DFT results

In₂GaBN₄ (space group R3m, #160); DFT-PBEsol; volume: 12.0 A^3/atom
ordered Nb₀.₅Ta₁.₅C (space group C2/m, #12); DFT (r2SCAN); calculated band gap: 0.00 eV
AgScSe₂ (space group P3m1, #156); hybrid DFT (HSE06); mass per unit volume: 5.381 g/cm^3; average nearest-neighbor distance: 2.641 Å; cell parameter a: 3.955 Å; lattice constant c: 7.081 Å; average Sc-site bond length (6 nearest neighbors): 2.722 Å [measured: AgScSe2 (orthorhombic, AgErSe2 type, P212121): density 5.33 g/cm³ (X-ray density)]
AlMo₃ (space group Fm3̄m, #225); vdW-DF3-opt2; lowest Γ-point phonon frequency excluding acoustic modes (imaginary reported as negative): 169.3 1/cm
Pt₁₂Ni₂Ru (space group I4/m, #87); SevenNet-0 (machine-learned potential); shear modulus (VRH average): 47.04 GPa; Young's modulus (Voigt–Reuss–Hill average): 131.7 GPa; elastic stiffness constant C11: 274.3 GPa; elastic stiffness constant C12: 176.8 GPa; elastic stiffness constant C13: 208.2 GPa; elastic stiffness constant C33: 238.0 GPa
In₂Ga₃P₄Sb (space group Cm, #8), -1.2% [010] uniaxial strain; GAM; average electron effective mass: 0.09 m_e
Ni₅InP (space group P4/mmm, #123); r²SCAN+rVV10; volume: 12.0 A^3/atom
K2Ga2As3 (space group P21/c), +0.75% uniaxial strain along [100]; hybrid DFT (HSE06); average electron effective mass: 0.18 m_e
TiCo₂P₂ (space group I4/mmm, #139), in the ZrCo₂P₂ lattice; hybrid DFT (HSE06); calculated band gap: 0.00 eV
γ-PbGe₄O₉, under uniaxial strain of +3.6% in the [100] direction, other dimensions fixed; DFT-PBEsol (remark: doubtful); hole effective mass (harmonic mean over directions): 2.752 m_e
NbW2CoAl2 (space group Pmma); DFT (r2SCAN); electronic density of states near the Fermi level (within about 0.4 eV): 0.732 states/eV per atom
Nb₃Mn₅Co₃Zn (space group P3m1, #156); DFT-PBEsol; lowest Γ-point phonon frequency excluding acoustic modes (imaginary reported as negative): 107.0 1/cm
Hf₃FeIr₂ (space group P4/mmm, #123), biaxial ε∥ = +1.2%, (001) plane; PET-OMat-S (machine-learned potential); volume: 17.2 A^3/atom
C18H12N4 (space group P-1), at 2 GPa; SCC-DFTB+LJ (tight binding) (remark: doubtful); hole effective mass (harmonic mean over directions): 1.940 m_e
GdAu₂Pb (space group Fm3̄m, #225); TASK; electronic density of states near the Fermi level (within about 0.2 eV): 0.342 states/eV per atom; average Fermi velocity: 10.34 10⁵ m/s; spin polarization around the Fermi energy: -3.43 %; maximum local spin moment: 6.815 Bohr magnetons
Sn₃MgO₄ (space group Amm2, #38); rVV10; hole effective mass (harmonic mean over directions): 0.979 m_e
TiZrBi (space group P4/nmm); PET-OMat-S (machine-learned potential) (remark: doubtful: the cell is unstable against strain in DFT); elastic stiffness constant C44: 11.28 GPa; Poisson's ratio (Voigt–Reuss–Hill average): 0.384
CaAlCl5 (space group C2/c); hybrid DFT (HSE06) (remark: doubtful); hole effective mass (harmonic mean over directions): 1.960 m_e
Nb2CoIr (space group Pmn21); DFT (r2SCAN); maximum distance from Ir to its first-shell neighbors: 3.414 Å
Cu₃Co₅ (space group Pmm2, #25); DFT-PBEsol; enthalpy of formation: 0.14 eV/atom
Ca₄PbBi₂O₂ (space group Pmm2, #25); AM05; enthalpy of formation: -1.59 eV/atom
SrCF (space group C2/m, #12); HSEsol; average electron effective mass: 0.80 m_e
LaZr₂Pd₂ (space group I4/mmm, #139); LDA (VWN); calculated band gap: 0.00 eV
AlB₃N₃P (space group Amm2, #38); DFT-PBEsol; index of refraction at 193 nm: 2.550; k (193 nm): 1.494
SnGe₂SSe₂ (space group P3m1, #156); optB88-vdW; calculated band gap: 0.44 eV
Li5NBr2 (space group Immm); DFT (r2SCAN); volume: 17.0 A^3/atom
CuFeCl₃I (space group P1, #1); SevenNet-l3i5 (machine-learned potential) (remark: not the ground state; without LO-TO splitting); highest-frequency Γ mode without LO–TO splitting: 336 1/cm
Ag₂ZnSnS₄ (space group I4̄2m, #121), pressurized to 6 GPa; hybrid DFT (HSE06); volume: 21.3 A^3/atom
AuS₂Cl (space group C222₁, #20), +0.5% [100] uniaxial strain; rev-vdW-DF2; average electron effective mass: 0.47 m_e
Ru3Ni2 (space group R-3m); DFT (r2SCAN); enthalpy of formation: 0.16 eV/atom
Ta₂O₅ (space group C2/m, #12), -2.4% [100] uniaxial strain; DD-r²SCANH; calculated smallest direct gap: 5.827 eV [measured: unstrained Ta2O5 (Amm2): band gap 4.0 eV (powder, diffuse reflectance)]
ordered ZnSe₀.₁₂₅Te₀.₈₇₅ (space group Pmm2, #25), shear strain of +3.6% between the [100] and [001] directions; DFT (r2SCAN); median energy of optical transitions: 4.940 eV; energy difference ΔE with respect to the unstrained lattice: 3.741 meV atom⁻¹; stress in shear: 1.212 GPa